Calculated properties

crystal; space group; system; theory; remark; result; experiment
Bi1 Fe1 O6 Sc2; #8; -; LDA; -; electron effective mass 4.73 m₀; -
S1 Se1 W1; #164; uniaxially strained by +1.2% along [1-100]; PET-OMat-S+D3(BJ) (machine-learned potential); -; atomic volume 18.9 Å3/atom; -
Mo1 Nb1 S4; #164; under biaxial strain of +1.6% in the (0001) plane; PBE+D3(BJ); doubtful: the average over energy may be far from the value at the Fermi level itself, and can even change the other way; density of electronic states g(E) within roughly 0.4 eV on either side of the Fermi level 0.357 states/eV per atom; -
Co1 Fe2 Ni1; #51; -; MEAM (force field); -; lowest q = 0 optical phonon frequency ν_opt (minus sign if imaginary) -36.51 cm⁻¹; -
Mo1 O6 W1; #99; 6 GPa; PET-MAD-S 1.6 (machine-learned potential); -; atomic volume 13.4 Å3/atom; -
Ga3AlN4; P-43m; +0.5% uniaxial strain along [111]; HSE06@PBE; -; theoretical minimum direct band gap 3.609 eV; Ga3AlN4 (alloy, P63mc): band gap 3.95 eV (film, 106 nm, 300 K, spectroscopic ellipsometry)
Co1 Ge1; #221; -; r2SCAN; -; atomic volume 12.2 Å3/atom; -
ReVS2Se2; P-6m2; -; r2SCAN+rVV10; -; "density of electronic states g(E) within roughly 0.2 eV on either side of the Fermi level 0.426 states/eV per atom; spin polarization near E_F -7.66 %; maximum spin magnetic moment on a single atom 0.959 μB"; -
S6 Se2 Sn3 V1; #10; -; LDA; doubtful: it includes the strain energy of another functional's geometry; formation energy from the elements -0.57 eV per atom; -
Ga2Al2SnO8; C2/m; +2% biaxial strain in the (001) plane, other dimensions held; PBEsol; -; electron effective mass 0.30 m₀; -
LiTaO3; R-3c; -; PBE; -; atomic volume 10.9 Å3/atom; LiTaO3 (R3c): volume 10.57 Å³/atom (293 K, diffraction)
Bi2 Se1 Te2; -; nanosheet, cell parameters taken from Bi2Te2S; PBE+D3; doubtful; ionization potential (IP) 5.33 eV; -
Bi1 Na1 Te2; #160; -; PET-OMat-S (machine-learned potential); doubtful: it relaxed to a cell whose proportions differ from the given one's by over 8%; lowest q = 0 optical phonon frequency ν_opt (minus sign if imaginary) 35.40 cm⁻¹; -
HfZrTe2Se2; -; sheet, +1.6% biaxial strain in its plane; HSE06; -; ionization potential (IP) 5.14 eV; -
Al1 N1; -; nanosheet, -1.6% uniaxial strain along the shortest lattice vector; PBEsol; -; "E_strained − E_unstrained 3.893 meV/atom; uniaxial stress (tension positive) -1.846 N/m"; -
AuAg9In2; Cmmm; -; PET-MAD-S 1.6 (machine-learned potential); -; "G_H 24.91 GPa; modulus of elasticity (Hill average) 67.78 GPa; ν (Hill average) 0.361; aggregate compressional wave velocity V_P 3.267 km/s; S-wave velocity of the polycrystalline material 1.526 km/s; θ_D from the mean sound velocity 194.9 K"; -
Al7 Ni1; #12; under biaxial strain of -0.75% in the (001) plane; EAM (force field); -; "E_strained − E_unstrained 0.739 meV/atom; average in-plane normal stress (+ tensile, − compressive) -1.045 GPa"; -
Zn6S4SeTe; P3m1; -; PBEsol; -; atomic volume 21.1 Å3/atom; -
Al1 Ga1 In2 Se6; #187; -; MACE-MPA-0 (machine-learned potential); -; "G_H 13.57 GPa; modulus of elasticity (Hill average) 37.76 GPa; elastic stiffness c11 77.78 GPa; elastic stiffness c12 68.37 GPa; elastic stiffness c13 32.44 GPa; elastic stiffness c33 97.71 GPa"; -
cubic ZrO2; -; 2.5 GPa; SevenNet-0 (machine-learned potential); -; atomic volume 11.3 Å3/atom; ZrO2 (Fm-3m) at ambient pressure: volume 10.99 Å³/atom (diffraction)
Ag6 In1 Sn1; #123; under biaxial strain of -3% in the (001) plane; r2SCAN; -; density of electronic states g(E) within roughly 0.2 eV on either side of the Fermi level 0.280 states/eV per atom; -
Al1 Sb2 Tl1; #115; -; MACE-MPA-0+D3(BJ) (machine-learned potential); -; "elastic stiffness c44 22.55 GPa; ν (Hill average) 0.354; aggregate compressional wave velocity V_P 3.491 km/s; S-wave velocity of the polycrystalline material 1.660 km/s; θ_D from the mean sound velocity 174.1 K"; -
Ge1 N4 Si2; #11; uniaxially strained by -1.6% along [010]; PBEsol; -; "longest N–neighbour distance in the first coordination sphere 1.849 Å; average strain perpendicular to the loading direction 0.311 %"; -
Ge5HfN8; I-4; -; PBE0; -; theoretical band-gap energy 3.19 eV; -